Simulation summary

| formula | symmetry | system | method | remark | average volume per atom [A^3/atom] | measured |
|---|---|---|---|---|---|---|
| hexagonal niobium aluminum carbide Nb3AlC2 | P63/mmc | +1% biaxial strain in the (0001) plane | PBEsol | - | 13 | - |
| rhombohedral cobalt nickel silicide Co3NiSi4 | R3 | at 4 GPa | SevenNet-l3i5 (machine-learned potential) | - | 11 | - |
| tetragonal barium scandium tin oxide BaSc2SnO6 | P4/mmm | - | PET-OMat-S (machine-learned potential) | - | 14 | - |
| hexagonal tantalum vanadium nitride Ta5VN6 | P-6 | -0.5% uniaxial strain along [1-100] | PET-MAD-S 1.6 (machine-learned potential) | - | 11 | - |
| orthorhombic C1 Hf2 Si1 | Pmmn | - | PBE | - | 16 | - |
| monoclinic titanium chromium molybdenum nitride Ti4CrMoN6 | C2/m | +2.4% uniaxial strain along [100] | CHGNet 0.3.0 (machine-learned potential) | - | 10 | - |
| orthorhombic As1 Ga4 P2 Sb1 | Amm2 | +1.5% uniaxial strain along [100] | PBE | - | 24 | - |
| monoclinic indium gallium nitride InGa3N4 | Cm | +3% biaxial strain in the (100) plane | PBEsol | - | 13 | - |
| monoclinic gallium aluminum nitride Ga3AlN4 | Cm | - | optB88-vdW | - | 12 | - |
| HfVN2 | P4/mmm | -2.4% uniaxial strain along [100] | MACE-MPA-0 (machine-learned potential) | not the ground state | 10 | - |
| hexagonal As2 Ni6 P1 | P-6 | +2.25% biaxial strain in the (0001) plane | SevenNet-l3i5 (machine-learned potential) | - | 12 | - |
| rhombohedral rubidium lutetium selenide RbLuSe2 | R-3m | +1.5% uniaxial strain along [0001] | PBE | - | 30 | unstrained RbLuSe2 (R-3m): volume = 29.06 Å³/atom (153 K, diffraction) |